DFT results

[PET-OMat-S (machine-learned potential)] GeSi3C3Sn (Pm): Voigt–Reuss–Hill shear modulus = 91.13 GPa, VRH-averaged elastic modulus E = 222.2 GPa, Poisson's ratio (Voigt–Reuss–Hill average) = 0.219, HV (empirical estimate) = 13.76 GPa, vL (polycrystal) = 7.463 km s⁻¹, polycrystalline shear wave velocity = 4.477 km s⁻¹
[DFT-r2SCAN] LaMn2Si2 (lanthanum manganese silicide) (No. 139): DOS within ~0.2 eV of EF = 0.585 states/eV per atom, DOS spin polarization near EF = -38.68 %, maximum local spin moment = 2.310 μB; vs expt.: ordered moment = 2.74 μB (for Mn, 4.2 K, neutron powder diffraction)
[rev-vdW-DF2] Mo4Te7S (No. 8): lattice parameter a = 28.59 angstrom, b = 3.486 angstrom, lattice constant c = 6.030 angstrom, mass density = 7.397 g/cm³, average nearest-neighbor distance = 2.651 angstrom, ∠(a, c) of the conventional cell = 102.1 °
[HSE06@PBE] Hf2ZrSSe5 (P3m1), +0.5% biaxial strain in the (0001) plane: calculated lowest direct band-gap energy E_dir = 1.949 eV
[PBE+D3] In4Al2P3As3 (No. 25): calculated E_gap = 0.6 eV
[DFT (LDA)] TlAsGe2N4 (No. 82), at 8 GPa: volume = 12 Å3/atom
[DFT-PBE] ScGa2AlN4 (scandium gallium aluminum nitride) (No. 156), at 16 GPa: lattice parameter a = 3.179 angstrom, lattice constant c = 10.26 angstrom, mass density = 4.946 g/cm³, average nearest-neighbor distance = 1.912 angstrom, shortest bond length from Al to its first coordination sphere = 1.844 angstrom, distance from aluminum to the furthest atom in its first coordination sphere = 1.905 angstrom
[SevenNet-0 (machine-learned potential)] Sc4InB2N7 (No. 8), -1% biaxial strain in the (001) plane: strain-induced change in total energy = 1.551 meV per atom, mean in-plane stress (negative in compression) = -2.062 GPa
[DFT-PBEsol] Ru3Co6Cu5 intermetallic (No. 156): magnetic moment per atom = 0.5 μB per atom
[DFT-PBE] CoCu intermetallic (No. 12), +1.6% uniaxial strain along [100], other dimensions held: magnetic moment per atom = 0.8 μB per atom
[DFT (LDA)] SnGe (P63mc) (remark: doubtful: it includes the strain energy of another functional's geometry): energy relative to the Imm2 phase = -16.02 meV per atom
[PET-OMat-S (machine-learned potential)] In6Se7 (indium selenide) (No. 11), at 1 GPa: volume = 26 Å3/atom; vs expt.: In6Se7 (P21) at ambient pressure: volume = 25.55 Å³/atom (diffraction)